{"formula": "(010)-oriented TaNbMoP3 surface", "sg": "#8", "case": "4.9 Å film", "xc": "PBEsol", "calculated band gap [eV]": 0.00}
{"formula": "PtTeCl2", "case": "two-dimensional (2D) nanosheet", "xc": "HSE06", "valence band maximum below the vacuum level [eV]": 7.38}
{"formula": "AuCoF6", "sg": "#2", "case": "two-dimensional (2D) nanosheet, 1 layer", "xc": "rVV10", "maximum site-projected spin moment [μ_B]": 2.844}
{"formula": "Ba4CuAu2Zn", "sg": "#8", "xc": "PBEsol", "average volume per atom [Å^3/atom]": 32.5}
{"formula": "scandium monoantimonide", "sg": "#194", "xc": "SevenNet-l3i5 (machine-learned potential)", "heat of formation [eV atom⁻¹]": -0.96, "measured": "ScSb (Fm-3m): formation enthalpy = -224 kJ/mol (298 K, direct synthesis calorimetry)"}
{"formula": "(100)-oriented V5Ru2 surface", "sg": "#12", "case": "13.9 Å film", "xc": "HISS", "remark": "doubtful: it includes the strain energy of another functional's geometry", "surface energy per unit area [J m-2]": 3.60}
{"formula": "Ti4GeC2P", "sg": "#187", "case": "neutral Ge self-interstitial, 32-atom cell, from the pure elements", "xc": "optB86b-vdW", "remark": "doubtful: it includes the strain energy of another functional's geometry", "E_f [eV]": 3.15}
{"formula": "Cs4Li4Se3S", "sg": "Cm", "xc": "AM05", "remark": "doubtful: it includes the strain energy of another functional's geometry", "energy of mixing ΔE_mix (reference states: CsLiSe and CsLiS, both in space group Cmcm) [meV/atom]": 0.911}
{"formula": "(100)-oriented Zr2Rh2In surface", "sg": "#127", "case": "11.2 Å film", "xc": "PBEsol", "surface energy per unit area [J m-2]": 1.89}
{"formula": "Ta3MoS6Se2", "sg": "#44", "case": "neutral Ta vacancy defect (next to 4 S and 2 Se), 24-atom cell", "xc": "LDA", "average DOS within approximately ±0.4 eV of the Fermi level [states/eV per atom]": 0.624}
{"formula": "Sr2AuIn7", "sg": "P4mm", "case": "neutral N interstitial, 30-atom cell, from the pure elements", "xc": "HSE06", "remark": "doubtful: it includes the strain energy of another functional's geometry", "E_f [eV]": 1.11}
{"formula": "La2W2O9", "sg": "P-1", "xc": "r2SCAN", "heat of formation [eV atom⁻¹]": -3.03, "measured": "formation enthalpy = -3707 kJ/mol"}
{"formula": "Zr4PN2", "sg": "#63", "case": "neutral P vacancy defect, 28-atom cell, from the pure elements", "xc": "PET-OMat-S (machine-learned potential)", "E_f [eV]": 2.88}
{"formula": "ordered MoSe1.5Te0.5", "sg": "#6", "case": "two-dimensional (2D) nanosheet, 1 layer", "xc": "rVV10", "heat of formation [eV atom⁻¹]": -0.34}
{"formula": "Ta2MoCrN4", "sg": "P-6m2", "case": "Cu substituting for Cr, 1 in 4", "xc": "r2SCAN", "average DOS within approximately ±0.4 eV of the Fermi level [states/eV per atom]": 0.364, "degree of spin polarisation around E_F [%]": 14.31, "total spin magnetic moment of the cell [μ_B]": 6.55, "maximum site-projected spin moment [μ_B]": 2.142}
{"formula": "(110)-oriented LaYAgZn surface", "sg": "#99", "case": "7.7 Å film", "xc": "EV93", "work function φ [eV]": 2.76}
{"formula": "Cs4RbCuSb2", "sg": "R-3m", "xc": "mBEEF", "directional harmonic mean hole mass ⟨1/m_h*⟩⁻¹ [mₑ]": 1.138}
{"formula": "ordered Cu2SiSe2.5S0.5", "sg": "#8", "xc": "PBEsol", "calculated band gap [eV]": 0.58}
{"formula": "Ti3Nb2C4", "sg": "#12", "case": "B-for-C substitution (next to 1 Nb and 5 Ti), 1 in 12", "xc": "r2SCAN+rVV10", "average DOS within approximately ±0.4 eV of the Fermi level [states/eV per atom]": 0.330}
{"formula": "Sr3ZnIn", "sg": "#63", "xc": "v2-sregTM", "average DOS within approximately ±0.2 eV of the Fermi level [states/eV per atom]": 0.629}
{"formula": "Ba7Bi3O2", "sg": "#139", "xc": "LDA", "average DOS within approximately ±0.4 eV of the Fermi level [states/eV per atom]": 0.459}
{"formula": "Ag3CuIn4Te8", "sg": "#81", "case": "Sb-for-Te substitution (next to 1 Ag, 1 Cu and 2 In), 1 in 16", "xc": "r2SCAN", "lattice parameter along the a axis [angstrom]": 6.400, "c-axis length [angstrom]": 12.90, "average nearest-neighbor distance at the 4-coordinate dopant site [angstrom]": 2.712, "change in average atomic volume [%]": -0.300}
{"formula": "La2Ir4GaAs3", "sg": "#115", "case": "neutral Ir on the La site, 30-atom cell, from the pure elements", "xc": "PBEsol", "E_f [eV]": 5.33}
{"formula": "beryllium selenide", "sg": "#164", "xc": "HSE06+D3(BJ)", "calculated widest DOS gap near the Fermi level E_F [eV]": 3.796, "calculated energy gap between occupied and unoccupied states [eV]": 3.796, "measured": "BeSe (F-43m): band gap = 4.0 eV"}